DFT results

| formula | space group | system | functional | remark | result | experimental value |
|---|---|---|---|---|---|---|
| NbSn$_{2}$TiS$_{8}$ | P3m1 | $\mathrm{As_{S}}$ (site 2 of 8), 4.17% As | r2SCAN+rVV10 | - | density of states within about 0.4 eV of the Fermi level 0.257 states/eV per atom | - |
| (001) monoclinic AlGaO$_{3}$ surface | C2/m | 11.0 Å film | HSE06@PBE | - | computed smallest direct gap 3.495 eV | AlGaO3 (alloy, R-3c): band gap 6.45 eV (film, XPS energy-loss onset) |
| rock-salt TiN | Fm-3m | - | LDA | - | density of states within about 0.2 eV of the Fermi level 0.405 states/eV per atom; mean Fermi velocity 7.264 10⁵ m/s | - |
| Ni$_{3}$SO$_{6}$ | R3 | - | PBE0 | not the ground state | computed widest gap near the Fermi level 3.769 eV; computed gap between filled and empty levels 3.769 eV; largest spin moment on one atom 1.710 μB | - |
| Ta2Co | I4/mcm | (101) surface, 9.5 Å film | LDA | doubtful: it includes the strain energy of another functional's geometry | surface energy 3.43 J/m² | - |
| MnLi$_{2}$O$_{2}$F | Cc | - | PBEsol | - | net magnetic moment 0.67 μB per atom | - |
| Al2AsP | P-4m2 | neutral P vacancy, 64-atom cell, from the pure elements | LDA | - | formation energy 4.27 eV | - |
| aluminum arsenide | - | film with its surfaces parallel to the (110) planes, about 8 Å thick, with Sb for the outermost As | LAK | - | ionization potential 4.79 eV | - |
| Hf$_{3}$S$_{2}$Se$_{3}$Te | P3m1 | neutral $\mathrm{Li_{i}}$, 36-atom cell, from the pure elements | LAK | doubtful: it includes the strain energy of another functional's geometry | formation energy -1.19 eV | - |
| (110) zinc-blende aluminum antimonide surface | - | 13.2 Å film | PBE | - | computed band gap 0.72 eV | bulk AlSb (zincblende, F-43m): band gap 1.65 eV |
| Mg$_{6}$As$_{2}$BiSb | Fmm2 | - | r2SCAN+rVV10 | - | mean electron effective mass 0.12 electron masses | - |
| PtPdGe2 | Pmc21 | (010) surface, 6.1 Å film | BLYP | - | work function 4.42 eV | - |
| (11$\bar{2}$0) Al$_{5}$P$_{3}$As$_{2}$ surface | R3m | 7.9 Å film | HSE06 | - | electron affinity 4.06 eV | - |
| (110) MoWSi$_{4}$ surface | Cmme | 5.9 Å film | LDA | - | density of states within about 0.2 eV of the Fermi level 0.434 states/eV per atom | - |
| GaSc$_{5}$N$_{6}$ | C2/m | $\mathrm{Mg_{Sc}}$ (site 1 of 3), 1 in 10 | PET-OMat-S (machine-learned potential) | - | substitution energy 3.22 eV | - |
| (0001) hexagonal cerium(III) oxide surface | - | 5.9 Å film | r2SCAN | doubtful: it includes the strain energy of another functional's geometry | surface energy 0.78 J/m² | - |
| 1H-CaAlSi | P-6m2 | (11-20) surface, 12.6 Å film | PBEsol | doubtful: it includes the strain energy of another functional's geometry | surface energy 1.13 J/m² | - |
| TaNbN2 | Imm2 | (100) surface, 8.8 Å film | LDA | - | work function 4.51 eV | - |
| TiZrSi$_{2}$ | Pmc2$_{1}$ | - | PBE | doubtful: it includes the strain energy of another functional's geometry | formation energy -0.81 eV per atom | - |
| (010) nickel trialuminide surface | P2$_{1}$/m | 8.6 Å film | PBEsol | - | surface energy 1.30 J/m² | - |
| VBi$_{2}$SbO$_{8}$ | P$\bar{1}$ | - | SevenNet-0 (machine-learned potential) | - | shear modulus (Hill average) 53.11 GPa; Young's modulus (Hill average) 135.7 GPa; highest zone-centre vibration of the computed cell 725.2 cm⁻¹; Poisson's ratio (Hill average) 0.278; longitudinal speed of sound in a polycrystal 4.825 km/s; transverse speed of sound in a polycrystal 2.677 km/s | - |
| (010) W$_{7}$Ti surface | Cmmm | 8.9 Å film | PBEsol | - | work function 4.89 eV | - |
| AgCu$_{3}$I$_{4}$ | P$\bar{4}$3m | - | r2SCAN | - | computed widest gap near the Fermi level 1.511 eV; computed gap between filled and empty levels 1.511 eV | - |
| (001) MnKS$_{2}$ surface | C2/c | 9.7 Å film | RPBE+U | - | net magnetic moment 1.00 μB per atom | - |